Simulation summary

With r2SCAN+U, we obtain for Ba1 O16 Ti8 in I4̄ an average atomic basin volume of barium from Bader analysis of 26.6 Å³, an average atomic basin volume of titanium from Bader analysis of 7.1 Å³ and an average atomic basin volume of oxygen from Bader analysis of 13.6 Å³. Calculations on RhBr3 in P-31c with r2SCAN meta-GGA yield a r2SCAN-calculated gap in the absence of spin-orbit effects of 1.54 eV. Calculations on RhPd12Pt3 in P4/mmm with r2SCAN meta-GGA yield an absolute value of the spin moment μS at the Rh site (SOC included) of 1.26 Bohr magnetons, an absolute value of the spin moment μS at the Pt site (SOC included) of 0.25 Bohr magnetons and a net spin moment μS from a spin-orbit calculation of 5.61 μB per formula unit. With r2SCAN+rVV10, we obtain for InSe in C2/m a shear modulus of 10.1 GPa, a Young's modulus E of 26.7 GPa, a Poisson's ratio of 0.33, a crystal density of 5.41 g/cm^3, a bulk modulus under hydrostatic loading of 21.9 GPa and an AU of 14. Experiment gives InSe (C2/m) a bulk modulus of 44 GPa (equation-of-state fit). Experiment gives InSe (phase not stated) a density of 5.55 g/cm³. With r2SCAN meta-GGA, we obtain for Ca1 Mg4 S5 in C2/m an elastic tensor component C11 of 144 GPa, an elastic tensor component C12 of 38.9 GPa, an elastic tensor component C13 of 41.5 GPa, an elastic tensor component C22 of 144 GPa, an elastic tensor component C23 of 40.4 GPa and an elastic tensor component C33 of 138 GPa. Calculations on Ni2 Pt1 Si4 in R3̄m with r2SCAN meta-GGA yield a resistivity × MFP, worst axis of 24.9 ×10⁻¹⁶ Ω m². With r2SCAN meta-GGA, we obtain for Ba2Ni2Zn7 in P-1 a Drude plasma frequency of 3.00 eV, a Fermi-surface rms average of vF of 4.03 ×10⁵ m/s, a bulk resistivity × electron mean free path of 23.8 ×10⁻¹⁶ Ω m², a minimum plasma energy ħω_p of 2.05 eV, a maximum plasma energy ħω_p of 3.47 eV and a product of resistivity and electron mean free path along the most favourable axis of 18.1 ×10⁻¹⁶ Ω m². Calculations on Ag2 Ge2 La1 Sr1 in P3̄m1 with r2SCAN meta-GGA (remark: metallic, and in good metals electrons carry most of the heat) yield an electronic thermal conductivity LσT at room temperature (Wiedemann–Franz) of 13 W m-1 K-1, a bulk-to-shear modulus ratio of 2.11, a compressional wave velocity of 3.89 km s⁻¹, a transverse sound velocity of 2.10 km s⁻¹, a mean sound velocity vm of 2.34 km s⁻¹, a Debye temperature TD of 238 K and a lower limit of lattice thermal conductivity of 0.53 W m-1 K-1.